First-principles data

Sr-åkermanite (Sr2MgSi2O7) by PBEsol ΔSCF, scaled to measurement -> estimated energy of the first Ce³⁺ 4f–5d absorption band 3.66 eV